Computed values

B2 AuTi
functional: DFT-PBE
volume: 17.3 Å³/atom
observed: volume 17.23 Å³/atom (diffraction)

Ge2Sc2Te5 [Cm]
functional: vdW-DF
volume: 31.7 Å³/atom

chromium ditelluride [Pa-3], nonmagnetic calculation
functional: LAK
volume: 24.4 Å³/atom

PbSn4S5 [I4/mmm]
functional: DFT-PBEsol
volume: 24.1 Å³/atom